Calculated properties

Rh2PdAlSi2 (rhodium palladium aluminum silicide) in No. 62 / r2SCAN / E_f: -0.77 eV/atom
CaBiFeO4 (calcium bismuth iron oxide) in No. 33 / r2SCAN+U / crystal density: 5.70 g/cm^3 / E_hull (compound itself excluded from the hull): 34 meV/atom
TiVSi4 (titanium vanadium silicide) in No. 22 / r2SCAN / modulus of rigidity: 135 GPa / elastic modulus: 318 GPa
Na6Mn3Si2O10 in No. 1 / r2SCAN+U / energy gain of the lowest magnetic state found (collinear or noncollinear) over the trial's own order: 10.2 meV per magnetic atom / frozen-geometry noncollinear (NCL) energy gain: 9.5 meV per magnetic atom / angle between the nearest non-collinear spins: 131 deg / noncollinear stabilization energy relative to the most stable collinear configuration: 10.2 meV per magnetic atom / energy gain of noncoplanar order over the lowest coplanar or collinear state: 0.0 meV per magnetic atom / EFM − E_min (minimum over collinear and non-collinear orders): 125 meV per magnetic atom
LiAlHO in No. 164 / r2SCAN+rVV10 / net spin moment: 0.00 μB/atom
SrO (strontium oxide) in No. 180 / r2SCAN / net spin moment: 0.00 μB/atom
Al2ZrS5 (aluminum zirconium sulfide) in No. 8 / r2SCAN+rVV10 / theoretical bandgap energy: 1.19 eV
YGe2N3 in No. 182 / the learned potential PET-MAD, at its own relaxed structure and not DFT's / MLIP-relaxed volume: 14.11 Å^3/atom / ML-potential energy of formation for structures optimised with the same potential: -0.722 eV/atom / formation energy with respect to competing phases, with relaxations and energies from the same ML interatomic potential: 29 meV/atom
ScZr3N5 (scandium zirconium nitride) in No. 11, treated as non-magnetic / r2SCAN / average volume per atom: 13.1 Å^3/atom
Ba2CaRuSb3 in P3m1 / r2SCAN / net spin moment: 0.01 μB/atom
AlTaWO7 (aluminum tantalum tungsten oxide) in No. 52 / r2SCAN+rVV10 / theoretical smallest valence-to-conduction band separation at the same k-point: 2.91 eV
AuCrF7 (gold chromium fluoride) in No. 2 / r2SCAN+U+rVV10 / E_f: -1.90 eV/atom
Al2Se3 (aluminum selenide) in No. 12, treated as non-magnetic / r2SCAN+rVV10 / average volume per atom: 26.5 Å^3/atom; vs lab value: Al2Se3 (Cc): volume 24.63 Å³/atom (diffraction)
Ni2MnGeO6 in No. 148 / r2SCAN+U / crystal density: 5.93 g/cm^3 / E_hull (compound itself excluded from the hull): 13 meV/atom
Cd3IrO6 (cadmium iridium oxide) in No. 146 / r2SCAN / crystal density: 8.16 g/cm^3 / E_hull (compound itself excluded from the hull): 36 meV/atom / cohesive energy: 3.78 eV/atom
intermetallic Hf2FeAl3 in No. 53 / r2SCAN / E_f: -0.48 eV/atom
MgMn2MoO6 (magnesium manganese molybdenum oxide) in No. 146 / r2SCAN+U / maximum local magnetic moment: 4.14 μ_B / magnetic polarization J: 0.00 T / E(lowest non-FM order) − E(FM): -14 meV per magnetic atom
Li2(B2H7)(BH4) in P1 / r2SCAN / average volume per atom: 8.2 Å^3/atom
SrNi4Si (strontium nickel silicide) in No. 12 / r2SCAN / net spin moment: 0.00 μB/atom
Mn2Ir5AlB2 (manganese iridium aluminum boride) in No. 127 / r2SCAN / average volume per atom: 12.7 Å^3/atom
KInSe2 (potassium indium selenide) in No. 140 / r2SCAN+rVV10 / E_f: -1.11 eV/atom
Cu2V2O7 (copper vanadium oxide) in No. 43 / r2SCAN+U / bulk modulus B: 81 GPa; vs lab value: Cu2V2O7 (phase not stated): bulk modulus 64 GPa
Ba2GaSe3 in Immm / r2SCAN / net spin moment: 0.00 μB/atom
FeHfNS2 in No. 150 / r2SCAN+rVV10 / net spin moment: 0.00 μB/atom